DFT results

Within HSE06, RuNiSn4 (space group R-3m, rhombohedral) is found to have a calculated energy band gap of 0.00 eV.
As2O3 (arsenic trioxide) (space group P31c, trigonal) (under 2.5 GPa) was studied in r2SCAN+D3(BJ), where its average ε∞ equals 4.456, its static refractive index n(0) averaged over directions equals 2.111 and its ne − no equals 0.260. When As2O3 (claudetite) at ambient pressure is measured, the refractive index is 1.92 (biaxial crystal). When As2O3 (claudetite, P21/c) at ambient pressure is measured, the size of the birefringence is 0.14 (greatest minus least index).
Within optPBE-vdW, Ba2Cu3Se5 (space group Cmmm) is found to have a formation energy of -0.86 eV per atom.
monoclinic AlNbO4 (space group C2/m) (-2% biaxial strain in the (001) plane) was studied in r2SCAN, where its strain-induced change in total energy equals 12.25 meV/atom and its mean in-plane stress σ∥ (positive = tensile) equals -8.566 GPa.
PtNiS4 (space group C2/m, monoclinic) was studied in revTPSS, where its electronic DOS in a window of about ±0.2 eV centered on the Fermi energy equals 0.307 states/eV per atom.
BaFeSO6 (space group P312) was studied in PBE0, where its calculated energy band gap equals 3.87 eV.
Within r2SCAN, IrPdIn (space group C2/m, monoclinic) is found to have an average volume per atom of 16.2 Å^3/atom.
Within PET-OMat-S (machine-learned potential), palmierite-type barium orthovanadate (biaxial ε∥ = -0.5%, (0001) plane) is found to have an average volume per atom of 16.6 Å^3/atom. Experiment gives unstrained Ba3V2O8 (R-3m) a volume of 15.70 Å³/atom (diffraction).
Within SOGGA, Ti4ZnInO2 (space group P-6m2, hexagonal) is found to have an average volume per atom of 13.3 Å^3/atom.
Within r2SCAN, ZrIr2Zn (space group P4/mmm, tetragonal) (biaxial ε∥ = +0.75%, (110) plane) is found to have an average volume per atom of 15.7 Å^3/atom.
Within optB88-vdW, Al3InS4Se2 (space group Cm, monoclinic) is found to have an average volume per atom of 25.9 Å^3/atom.
Sc2TiIn3 (space group P4/mmm, tetragonal) was studied in N12, where its calculated energy band gap equals 0.00 eV.
Within HSE06, Rb2HfF6 (rubidium hexafluorohafnate) (space group Fm-3m, cubic) is found to have an average volume per atom of 20.0 Å^3/atom. As measured, Rb2HfF6 (P-3m1) has a volume of 17.43 Å³/atom (diffraction).
Within HSE06, MoSnO4 (space group P213, cubic) (biaxial ε∥ = -1.5%, (001) plane) is found to have a calculated Eg^dir of 3.867 eV.
Within AM05, TaV3CN (space group Imm2, orthorhombic) (with the lattice vectors of TaMo3CN) is found to have an electronic DOS in a window of about ±0.2 eV centered on the Fermi energy of 0.985 states/eV per atom.
Within PET-OMAD-S (machine-learned potential), CaPbSn2Te4 (space group P2/m) is found to have a formation energy of -0.63 eV per atom.